According to r2SCAN+U, Bi12NiO20 in C2 has a calculated direct band gap of 0.21 eV.

At the r²SCAN level, orthorhombic Fe₂O₄Si in Fddd, No. 70 shows a site magnetic moment (max.) of 3.34 μB, a magnetisation μ0M of 0.00 T and a magnetic energy difference ΔE = E_other − EFM (lowest-energy other order) of -27 meV per magnetic atom. Experimentally, Fe2O4Si (Pnma) has an ordered moment of 4.41 μB (single crystal, for Fe, single-crystal neutron diffraction).

At the r²SCAN level, the (12-32) rhombohedral CaPd₆S₆Se₂Ti surface in R-3, No. 148 shows an electron work function of 5.13 eV.

According to r²SCAN, InZr2SiN5 in Pbcn has a total magnetic moment per atom of 0.00 μB/atom.

At the HSE06 level, monoclinic Be₃(BO₃)(CO₃)(OH) in P2₁, No. 4 shows a calculated bandgap energy of 7.00 eV.

At the HSE06 level, rhombohedral Fe₃O₄ in R-3, No. 148 shows an E_f of -1.70 eV per atom. As measured, Fe3O4 (Fd-3m) has a formation enthalpy of -1118.4 kJ/mol.

According to r2SCAN+rVV10, La3Th9Sb13Te3 in R3 has an energy relative to the most stable decomposition products of 26 meV per atom.

At the r2SCAN+U level, LuCu3CrTc3O12 in R-3 shows an energy gain of noncollinear order over the lowest collinear state of 6.4 meV per magnetic atom, an energy lowering due to spin noncollinearity with the structure frozen of 6.4 meV per magnetic atom, a stabilisation energy of non-coplanar magnetic order with respect to the lowest-energy planar or collinear order of 0.0 meV per magnetic atom, a stabilization energy of the most stable spin configuration found, collinear or not, relative to the trial's own configuration of 6.4 meV per magnetic atom, an angle between the nearest non-collinear spins of 136 degrees and a m_net per magnetic atom (spins free to rotate) of 0.50 μB.

According to PBEsol+DMFT at 600 K with a fixed double counting, paramagnetic, orthorhombic Pd₅V in Cmmm, No. 65 (double counting: fixed, bands: pbesol, kelvin: 600) has a band gap of the paramagnetic state from DMFT of 0.0 eV, an effective mass enhancement from dynamical mean-field theory of 1.48, an electronic specific heat coefficient γ per formula unit from dynamical mean-field theory of 24.9 mJ/(mol K²), a DMFT long-time local moment along one axis in the paramagnetic state, maximum over sites of 0.86 μB and a largest instantaneous local magnetic moment along one axis from DMFT of 2.06 μB.

At the r2SCAN+rVV10 level, rhombohedral CoNi₂Sb₄Ti in R-3m, No. 166 shows a mean atomic volume of 19.1 Å3/atom.

At the r2SCAN+U+rVV10 level, AuCrF7 in P-1 shows a mean atomic volume of 13.1 Å3/atom.

At the r2SCAN+U level, triclinic Mn₅O₁₂Si in P-1, No. 2 (remark: the magnetic order is undecided) shows a site magnetic moment (max.) of 2.52 μB, a magnetisation μ0M of 0.00 T and a magnetic energy difference ΔE = E_other − EFM (lowest-energy other order) of -26 meV per magnetic atom.